First-principles data

Compound; Symmetry; Case; Functional; Remark; Result; lab value
Sn₂SSe₃; P6̄m2, hexagonal; -; r2SCAN+rVV10; -; theoretical energy gap 0.0 eV; -
In₅P₃As₂; R3m, rhombohedral; +0.5% axial strain in the [0001] direction; SevenNet-0 (machine-learned potential); -; average volume per atom 28 A^3/atom; -
Pb₂Mn₂PAs; Pmm2, orthorhombic; -; PBE; -; "mean density of states in a window of roughly ±0.2 eV centred on EF 0.661 states/eV per atom; maximum local spin moment 2.915 μ_B"; -
FeSb₂S₄; Pnma, orthorhombic; under 9 GPa; PBEsol; doubtful; average volume per atom 17 A^3/atom; FeSb2S4 (Pnma) at ambient pressure: volume = 21.77 Å³/atom (diffraction)
InGaS2; I222; -; PBE; doubtful: the gap is so narrow that the bands may be inverted; effective mass of electrons 0.38 m_e; -
W3MoO12; Cm; -2.4% uniaxial strain along [100]; PBEsol; doubtful; effective mass of electrons 0.35 m_e; -
TaZrC; P3m1, trigonal; -; PET-OMat-S (machine-learned potential); -; "second-order elastic constant C44 46.54 GPa; νH 0.310; longitudinal sound speed in the polycrystalline material 5.084 km s⁻¹; shear sound speed (polycrystalline) 2.667 km s⁻¹; Debye temperature from elastic constants 356.5 K"; -
InGaAlP₃; P3m1, trigonal; -; PBE; -; "shear sound speed (polycrystalline) 3.341 km s⁻¹; Debye temperature from elastic constants 390.6 K"; -
In3GaSe4; -; sheet; PBEsol; -; "unit-cell parameter a 7.862 Å; b-axis lattice constant 13.62 Å; avg. NN distance rNN 2.545 Å; z_max − z_min of the atomic positions 5.377 Å; minimum distance from In to its nearest neighbors 2.619 Å; longest In–neighbour distance in the first coordination sphere 2.755 Å"; -
CoIr; P4mm, tetragonal; -; r2SCAN; -; "mean density of states in a window of roughly ±0.4 eV centred on EF 1.051 states/eV per atom; spin polarization ratio near the Fermi energy -36.63 %; maximum local spin moment 2.039 μ_B"; -
ZrTiSe2Te2; P2/m; -; LDA; doubtful: it includes the strain energy of another functional's geometry; heat of formation -1.0 eV atom⁻¹; -
Pt2Si; I4/mmm; -; PBE; without LO-TO splitting; highest Γ-point phonon frequency 322 cm-1; -